With GGA-PBEsol, we obtain for Zr3O (P6322) (-0.5% uniaxial strain along [11-20]) a mean atomic volume of 17.4 Å3/atom. Experimentally, unstrained Zr3O (R-3c) has a volume of 17.83 Å³/atom (diffraction).
Calculations on Mg2Hg4S5Se (No. 156) with GGA-PBE (remark: doubtful: the gap is so narrow that the bands may be inverted) yield a directionally averaged hole effective mass (harmonic mean) of 0.145 m_0.
With DFT-LDA, we obtain for Ga2Al4As3Sb3 (No. 8) ([100]–[010] shear strain: +4.5%) a strain energy of 7.346 meV/atom and a shearing stress of 2.082 GPa.
With GGA-PBEsol, we obtain for MgZnO2 (No. 31) (ε_biax = -0.5% in the (001) plane) a longest O bond length in the first coordination shell of 2.024 Å and a strain perpendicular to the (001) plane of 0.741 %.
With r2SCANh, we obtain for HgCdSeTe (No. 119) a calculated band gap of 0.49 eV.
Calculations on LiAg3 (No. 139) with AM05 yield a mean density of states in a window of roughly ±0.2 eV centred on EF of 0.284 states/eV per atom and an average vF of 11.05 10⁵ m/s.
With GGA-PBEsol, we obtain for ZrTa6C7 (No. 166) (ε_biax = -1.5% in the (0001) plane) a lattice parameter a of 3.112 Å, a unit-cell edge length c of 54.80 Å, a mass density of 13.67 g/cm³, a mean NN distance of 2.212 Å, a d_min(C–first shell) of 2.196 Å and a longest C bond length in the first coordination shell of 2.290 Å.
With GGA-PBE, we obtain for Bi2O2Se (bismuth oxyselenide) (No. 139) a mean atomic volume of 19.1 Å3/atom. Experimentally, it has a volume of 18.49 Å³/atom (diffraction).
With r2SCAN+D3(BJ), we obtain for GaB5N6 (P-62m) (-0.8% biaxial strain in the (11-20) plane) a lattice parameter a of 4.508 Å, a unit-cell edge length c of 6.399 Å, a mass density of 3.048 g/cm³, a mean NN distance of 1.480 Å, a d_min(Ga–first shell) of 1.752 Å and a longest Ga bond length in the first coordination shell of 1.753 Å.
With PBEsol+D4, we obtain for AuTlTe2 (No. 119) (ε_biax = -2.25% in the (001) plane) (remark: without LO-TO splitting) an ω_max(Γ) of 145 cm⁻¹.
Calculations on Hg3Zn3SeTe5 (No. 156) with r2SCAN meta-GGA yield a mean atomic volume of 31.0 Å3/atom.
With WC, we obtain for PdIrSi2 (No. 11) (remark: doubtful: it includes the strain energy of another functional's geometry) an enthalpy of formation of -0.69 eV per atom.
With WC, we obtain for WMo (No. 166) (remark: doubtful: it includes the strain energy of another functional's geometry) an E − E(Cmmm ordering) of -2.143 meV/atom.
Calculations on Ti2VCN2 (C2/m) (C2/m order) with GGA-PBEsol yield an enthalpy of formation of -1.42 eV per atom.
Calculations on η2-AlCu (No. 12) (ε_biax = +3% in the (001) plane) with r2SCAN+D4 yield a mean density of states in a window of roughly ±0.2 eV centred on EF of 0.198 states/eV per atom.
With GGA-PBE, we obtain for Cd2STe (P-4m2) (+0.5% biaxial strain in the (110) plane) (remark: without LO-TO splitting) an ω_max(Γ) of 218 cm⁻¹.
Calculations on Ni3Sn3Sb (No. 8) with GGA-PBE yield a mean density of states in a window of roughly ±0.2 eV centred on EF of 0.453 states/eV per atom.
With r2SCAN meta-GGA, we obtain for WMoCo6 (No. 187) (under 5 GPa pressure) a magnetization M of 0.41 μ_B/atom.
With GGA-PBEsol, we obtain for Co2NiSi6 (P-3m1) a lattice parameter a of 3.773 Å, a unit-cell edge length c of 9.190 Å, a mass density of 5.058 g/cm³, a mean NN distance of 2.283 Å, a d_min(Ni–first shell) of 2.317 Å and a longest Ni bond length in the first coordination shell of 2.360 Å.
Calculations on B2 TiPt with GGA-PBE yield a mean density of states in a window of roughly ±0.2 eV centred on EF of 1.450 states/eV per atom.
Calculations on HfSnO4 (P-4m2) with B3LYP yield a calculated band gap of 3.48 eV.
With GGA-PBE, we obtain for a 2D sheet of NbWTe4 an electron work function of 4.90 eV.
Calculations on epsilon-titanium dihydride (No. 139) with vdW-DF2 yield a mean atomic volume of 7.6 Å3/atom. In experiments on it, the volume is 7.25 Å³/atom (diffraction).
With GFN1-xTB (tight binding), we obtain for Ga3Al2P3As2 (No. 160) a lowest zone-center optical phonon frequency (negative if imaginary) of 43.07 cm⁻¹.
With MACE-MPA-0 (machine-learned potential), we obtain for Si5CGe4 (No. 44) a compression modulus of 71 GPa.
Calculations on MoSeTe (No. 186) with PBE+D3(BJ) yield a directionally averaged hole effective mass (harmonic mean) of 1.070 m_0, a polycrystalline shear modulus in the Voigt-Reuss-Hill approximation of 41.40 GPa, a VRH-averaged elastic modulus E of 98.71 GPa, an elastic stiffness c11 of 159.2 GPa and an elastic stiffness c12 of 34.42 GPa.
With TPSS, we obtain for VHfCN (No. 160) a mean density of states in a window of roughly ±0.2 eV centred on EF of 0.435 states/eV per atom and an average vF of 4.131 10⁵ m/s.
Calculations on AlB2-type hafnium diboride (No. 191) (ε_biax = +1.6% in the (0001) plane) with MACE-MPA-0 (machine-learned potential) (remark: without LO-TO splitting) yield an ω_max(Γ) of 685 cm⁻¹.
With MACE-MPA-0 (machine-learned potential), we obtain for rutile cupric fluoride (No. 136) (ε_biax = +2.4% in the (001) plane) a strain energy of 0.878 meV/atom and a mean biaxial stress (tension positive) of 0.251 GPa.
Calculations on ZrFeP (P-62m) with GGA-PBE yield a mass density of 6.905 g/cm³, a mean NN distance of 2.489 Å, a lattice parameter a of 6.426 Å, a unit-cell edge length c of 3.592 Å and a mean Fe-site bond distance (CN = 12) of 2.713 Å.
With WC, we obtain for TiNb5N6 (No. 65) an enthalpy of formation of -1.51 eV per atom.
Calculations on alpha-lithium aluminum oxide (No. 166) ([1-100] axis strained uniaxially by +0.8%) with rigid-ion Morse (force field) yield a mean atomic volume of 8.0 Å3/atom. Measurements on unstrained LiAlO2 (P41212) find a volume of 10.43 Å³/atom (345 K, diffraction).